Computed values

Crystal	Symmetry	System	Functional	Remark	Largest spin moment on one atom [μB]	experiment
BiMnCuSe$_{3}$	P2$_{1}$/m	-	r2SCAN+rVV10	not the ground state	4.446	-
Pt$_{3}$VS$_{4}$Se$_{4}$	-	2D form	PBEsol	doubtful: the moment doesn't fit the electron count, so bands are partly filled on this k-mesh	0.942	-
MgMn2SnO6	R3	-	r²SCAN	-	4.086	-
MnMg$_{3}$O$_{4}$	Cmmm	-	WC	-	4.314	-
VCa$_{2}$O$_{3}$	Immm	-	PBEsol+U	-	2.638	-
NiCa$_{2}$Te$_{4}$O$_{10}$Cl$_{2}$	P$\bar{1}$	-	TM	-	1.595	-
H$_{4}$FeNBr$_{3}$	P6$_{3}$	-	r2SCAN+rVV10	-	3.600	-
NbSn$_{2}$VS$_{8}$	P2/m	-	HISS	-	1.872	-
Ni$_{3}$Fe$_{2}$Mn$_{5}$ (101) surface	P4/mmm	11.2 Å film	HSE06	-	4.125	-
FeCuBr$_{3}$I	P1	selenium atom occupying a bromine lattice site ($\mathrm{Se_{Br}}$) (site 2 of 3), 1 in 12	r²SCAN	-	3.758	-
Co$_{3}$Fe$_{5}$B$_{8}$	Pmm2	carbon atom occupying a boron lattice site ($\mathrm{C_{B}}$) (site 6 of 8), 12.5% C	PBEsol	doubtful	1.181	-
CmCl3	P63/m	(0001) surface, 4.1 Å film	PBEsol	-	6.596	-
CrOCl	Pmmn	-	r²SCAN	-	2.912	-
FeMn$_{7}$	Fm$\bar{3}$m	vanadium atom occupying a manganese lattice site (next to 12 Mn), 1 in 28	PBEsol	doubtful	1.229	-
AmO$_{2}$	Fm$\bar{3}$m	-	PBEsol+U	-	5.080	-
double perovskite NbCoSr$_{2}$O$_{6}$	Fm$\bar{3}$m	lanthanum atom occupying a strontium lattice site ($\mathrm{La_{Sr}}$), 1 in 8	sX-LDA	-	3.282	-
Al$_{3}$GaIn$_{2}$P$_{6}$	P3m1	lead atom occupying an indium lattice site ($\mathrm{Pb_{In}}$) (site 1 of 2), 1 in 6	MS1	-	0.129	-
MnNiCa$_{3}$O$_{6}$	R$\bar{3}$c	-	PBEsol+U	not the ground state	2.574	ordered moment 2.2 μB (for Mn, neutron powder diffraction)
CrK$_{3}$H$_{6}$ (110) surface	Fm$\bar{3}$m	5.9 Å film	r2SCAN+rVV10	-	2.324	-
BiMnS$_{2}$Cl (010) surface	Pnma	3.8 Å film	PBEsol	not the ground state	4.213	-
VTa$_{2}$O$_{6}$ (11$\bar{2}$0) surface	P$\bar{3}$1m	7.7 Å film	TASK	-	2.378	-
AmI$_{2}$	P2$_{1}$/c	-	r²SCAN	-	6.887	-
CoCaF$_{4}$ (001) surface	I4$_{1}$/a	8.2 Å film	r²SCAN	-	2.632	-
Cr$_{2}$MgTe$_{4}$	Fd$\bar{3}$m	-	r2SCAN+rVV10	-	3.311	-
Sn$_{2}$VBaF$_{8}$ (110) surface	P$\bar{1}$	10.4 Å film	r²SCAN	-	2.388	-
Li2TlMnBr6	P-1	(100) surface, 20.8 Å film	r²SCAN	-	3.941	-
TiNaCs$_{2}$F$_{6}$ (110) surface	Fm$\bar{3}$m	12.3 Å film	HSE06	-	0.776	-
VHfBr$_{6}$	P$\bar{3}$1m	-	HLE16	-	2.923	-
H$_{2}$MnOCl$_{2}$ (100) surface	Pnma	8.9 Å film	r²SCAN	doubtful: the result may have an error that comes from the set-up or the analysis	4.382	-
VTbO$_{4}$	I4$_{1}$/amd	-	r²SCAN	-	5.922	-
VTmO$_{4}$ (110) surface	I4$_{1}$/amd	7.5 Å film	r²SCAN	doubtful: the cell isn't fully relaxed	1.960	-
Co$_{3}$RbO$_{6}$	-	(010)-oriented film, about 13 Å thick (on the ordered crystal's own axes), with Rh for the outermost Co	HSE12	-	1.144	-